First-principles data

Compound, Space group, System, measured, Method, Remark, Result
MgCdSTe, "I212121, orthorhombic", "neutral sulfur vacancy, 32 atoms per supercell, pure elements as reference", -, MACE-MPA-0 (machine-learned potential), -, formation enthalpy 3.01 eV
CaAu2Al, "R-3m, rhombohedral", "(11-20) surface plane, 6.7 Å thick film", -, MACE-MPA-0 (machine-learned potential), -, surface energy σ 0.77 J m-2
PtAl3, "Pnma, orthorhombic", "(100) surface plane, 10.2 Å thick film", -, MACE-MPA-0 (machine-learned potential), -, surface energy σ 1.44 J m-2
hexagonal MnCoGe, P63/mmc, -, "ordered moment = 2.4 μB (hexagonal Ni2In-type, for Mn, NMR)", BLYP, -, mean density of states in a window of roughly ±0.4 eV centred on E_F 0.849 states/eV per atom; spin polarization near the Fermi level -18.69 %; largest atomic spin magnetic moment 2.809 μ_B
LaAuGa2Al4, "P4/mmm, tetragonal", "substitutional cadmium impurity at the gallium site, substitution level 1/8", -, PBEsol, -, energy of substitution 0.57 eV
Sn5BiSb4, "Fmmm, orthorhombic", "substitutional indium impurity at the tin site (next to 1 Bi and 5 Sb), substitution level 1/15", -, PBEsol, -, mean density of states in a window of roughly ±0.4 eV centred on E_F 0.505 states/eV per atom
CaNbVO6, "Cm, monoclinic", -, -, r²SCAN, doubtful, average electron effective mass 2.54 m0
Sr2Au4Ge3As, C222, -, -, PBEsol, -, mean density of states in a window of roughly ±0.4 eV centred on E_F 0.374 states/eV per atom